Simulation summary

Calculations on niobium telluride (NbTe₂) in R3m (P = 8 GPa) with optB88-vdW yield a cell volume per atom of 24.5 Å³/atom. As measured, NbTe2 (C2/m) at ambient pressure has a volume of 26.20 Å³/atom (diffraction).
Calculations on titanium silicide (TiSi) in Cmmm (-3% axial strain in the [001] direction) with DFT (PBEsol) yield a cell volume per atom of 14.0 Å³/atom.
Calculations on beta-Zr in Im-3m with DFT (PBE) yield a cell volume per atom of 22.9 Å³/atom. Measurements on it find a volume of 23.72 Å³/atom (diffraction).
Calculations on Ga₂Al₂P₃Sb in Pm with MACE-MPA-0 (machine-learned potential) yield a cell volume per atom of 22.7 Å³/atom.
Calculations on aluminum gallium nitride (Al₃GaN₄) in P3m1 (P = 1.5 GPa) with CHGNet 0.3.0 (machine-learned potential) yield a cell volume per atom of 10.8 Å³/atom.
With DFT (PBE), we obtain for Chevrel-phase Mo₆SnS₈ a cell volume per atom of 18.9 Å³/atom. Experiment gives it a volume of 18.39 Å³/atom (diffraction).
Calculations on In₅PAs₄ in Cm (under biaxial strain of -3% in the (001) plane) with PET-OMat-S (machine-learned potential) yield a cell volume per atom of 28.0 Å³/atom.
With PBE+D3(BJ), we obtain for B1 NaBr (under biaxial strain of +1.2% in the (001) plane) a cell volume per atom of 26.2 Å³/atom. Measurements on unstrained NaBr (Fm-3m) find a volume of 26.65 Å³/atom (305 K, diffraction).
Calculations on the Nb-Mo compound NbMo₄ in R3̄m with PET-OMAD-S (machine-learned potential) yield a cell volume per atom of 16.2 Å³/atom.
With PET-OMAD-S+D3(BJ) (machine-learned potential), we obtain for AsGa2AlN4 in Pm a cell volume per atom of 11.5 Å³/atom.
Calculations on barium lanthanum tantalum oxide (Ba₂LaTaO₆) in C2/m (under biaxial strain of -2% in the (001) plane) with DFT (PBEsol) yield a cell volume per atom of 15.7 Å³/atom.
With DFT (PBEsol), we obtain for the Ag-Cu-In compound AgCuIn in Imm2 (P = 3 GPa) a cell volume per atom of 16.0 Å³/atom.
Calculations on Mo₂SSe₃ in Imm2 with rev-vdW-DF2 yield a cell volume per atom of 19.8 Å³/atom.
Calculations on Na2CaOF2 in P4/mmm (+0.5% uniaxial strain along [001]) with DFT (PBE) yield a cell volume per atom of 17.0 Å³/atom.
Calculations on WVS₂Te₂ in P3m1 with rVV10 yield a cell volume per atom of 22.3 Å³/atom.
Calculations on InAl₇P₅As₃ in Cm with vdW-DF-C09 yield a cell volume per atom of 22.4 Å³/atom.